DFT results

[r2SCAN] Co2N (Pnnm): cell volume per atom = 9 Å³ per atom; vs observed: volume = 9.52 Å³/atom (diffraction)
[r2SCAN] Ag1 As15 Ga15 I1 (P3m1, no. 156), (11-20) surface plane: surface energy γ = 0.5 J/m2
[r²SCAN's harmonic phonons] Mg1 O6 Si1 Sm2 (P21/c, no. 14) (remark: 4f levels left out): zero-point renormalization of the band gap at fixed lattice parameters (r2SCAN phonons) = -535 meV, electron–phonon band gap shift at 300 K from r2SCAN phonons, excluding thermal expansion = -660 meV
[r²SCAN+rVV10, against HSE06's band edges] TaAg3Po4 (P-43m), interstitial H: EC − ED = 1.43 eV, acceptor level above the VBM = 0.39 eV, trap depth of the deepest defect level, relative to the nearest band edge = 0.39 eV, formation energy of interstitial H⁺ with the Fermi level at the valence band maximum = 1.52 eV
[HSE06] Cd1 S1 (Imm2, no. 44): calculated direct gap Eg^dir = 1.92 eV; vs observed: Cd1 S1 (P63mc): band gap = 2.42 eV (bulk)
[r2SCAN] As2 Co4 Ge2 K1 La1 (P4/mmm, no. 123): calculated band gap = 0.0 eV
[HSE06] Zn2SnO4 (R-3): magnetization M = 0.0 μB per atom
[r2SCAN] CsZr11Al3Sb2 (P4/mmm): formation energy from the elements = -0.4 eV per atom
[r2SCAN] NaTa12Nb4W5TeSe (P4/nmm): bulk modulus B0 = 132 GPa
[HSE06+D3] S4 Si1 W1 (Pca21, no. 29): cell volume per atom = 22 Å³ per atom
[r2SCAN] Fe2 N3 P1 (Cmc21, no. 36): site magnetic moment (max.) = 3.00 μB, volume magnetization μ0M = 0.00 T, energy by which FM order is favored over the best competing order = -130 meV per magnetic atom
[r2SCAN] C2 N3 Sc2 Ti3 (I4/mmm, no. 139): formation energy from the elements = -1.6 eV per atom
[r²SCAN+rVV10] Li4 Sn1 (C2/m, no. 12): magnetization M = 0.0 μB per atom
[r2SCAN] Ca1 Cd1 O8 W2 (I-4, no. 82): D_calc = 7.05 g/cm3, decomposition energy ΔEd (compound minus competing phases) = 17 meV per atom, cohesive energy per atom = 5.93 eV per atom
[r2SCAN] melilite-type Sr2ZnGe2O7: bulk modulus B0 = 86 GPa
[r2SCAN] Ag2 Ni2 Pt3 (I4/mmm, no. 139) (remark: the magnetic order is undecided): magnetization M = 0.0 μB per atom